DFT results

* CsVI3 (P63/mmc), spins alternating (10-10) planes: r2SCAN meta-GGA total magnetic moment per atom 0.00 μ_B/atom
* MoSSe (P-3m1, no. 164), under biaxial strain of -3% in the (0001) plane: PBE+D3(BJ) volume per atom 17.6 Å3/atom
* Ga3AsSb2 (Imm2, no. 44): DFT (PBE) (remark: without LO-TO splitting) ω_max(Γ) 239 1/cm
* ordered Ge0.2Si0.8 (R3m, no. 160), (10-10) plane strained biaxially by +2%, remaining dimensions unchanged: DFT (PBEsol) calculated minimum direct band gap 1.057 eV
* KCo2Zn9 (P6/mmm, no. 191): LAK electronic density of states near the Fermi level (within about 0.4 eV) 0.502 states/eV per atom
* Sn3C2Ge (P63mc): DFT (PBEsol) electronic density of states near the Fermi level (within about 0.4 eV) 0.197 states/eV per atom
* Ru2CO (P-6m2, no. 187): r2SCAN+rVV10 electronic density of states near the Fermi level (within about 0.2 eV) 0.817 states/eV per atom
* Ba2SnTiO6 (Fm-3m, no. 225): HSE06 hybrid DFT calculated bandgap 4.45 eV
* Ga4Al3N4As3 (Cm, no. 8): MACE-MPA-0 (machine-learned potential) (remark: doubtful: it relaxed to a cell whose proportions differ from the given one's by over 8%) ΘD (elastic) 398.7 K
* Ca3Zr3In2N2 (P-4m2, no. 115): DFT (PBEsol) E_f -0.83 eV atom⁻¹
* NbTi2Si6 (C222, no. 21): RPBE (remark: doubtful: it includes the strain energy of another functional's geometry) E_f -0.52 eV atom⁻¹
* W6AlSi (Pm-3, no. 200): SevenNet-l3i5 (machine-learned potential) lowest optical-branch frequency at the BZ center (negative for an imaginary mode) 89.60 1/cm
* KBe2BO3F2 (R32, no. 155), starting from the C2 structure: rSCAN calculated minimum direct band gap 6.858 eV; vs experimental value: optical gap 8.43 eV (UV absorption edge)
* HfZr2TiN4 (Cmme, no. 67): PET-MAD-S 1.6 (machine-learned potential) E_f -1.94 eV atom⁻¹
* IrNiSi4 (R-3m): MACE-MPA-0 (machine-learned potential) lowest optical-branch frequency at the BZ center (negative for an imaginary mode) 68.84 1/cm
* CaNi3Si7 (R-3c, no. 167): DFT (PBE) unit-cell edge length a 7.481 Å, cell parameter along the c axis 19.00 Å
* bismuth tungstate (Bi2WO6) (Aea2, no. 41), under uniaxial strain of +0.8% in the [001] direction: SevenNet-0 (machine-learned potential) strain energy per atom 0.342 meV/atom, axial stress under uniaxial loading (tensile positive) 0.924 GPa
* Pd2AgRu (Fm-3m, no. 225): r2SCAN meta-GGA total magnetic moment per atom 0.79 μ_B/atom
* ordered Sn0.125Si0.875 (R3, no. 146): DFT (PBEsol) E_f 0.16 eV atom⁻¹
* CuAl2-type chromium diantimonide (I4/mcm, no. 140), spin polarisation off: DFT (PBEsol) volume per atom 18.7 Å3/atom; vs experimental value: CrSb2 (Pnnm): volume 22.59 Å³/atom (diffraction)
* Ni2Cu3Al3 (C2/m, no. 12): EAM (force field) volume per atom 13.4 Å3/atom
* AgCoAl (I4mm, no. 107): DFT (PBE) (remark: without LO-TO splitting) ω_max(Γ) 313 1/cm
* LaZn2 (Imma, no. 74): DFT (PBEsol) electronic density of states near the Fermi level (within about 0.2 eV) 0.793 states/eV per atom
* Li2PdH4 (I4/mmm, no. 139): r2SCAN meta-GGA direction-averaged hole mass mh (harmonic mean) 1.409 m_e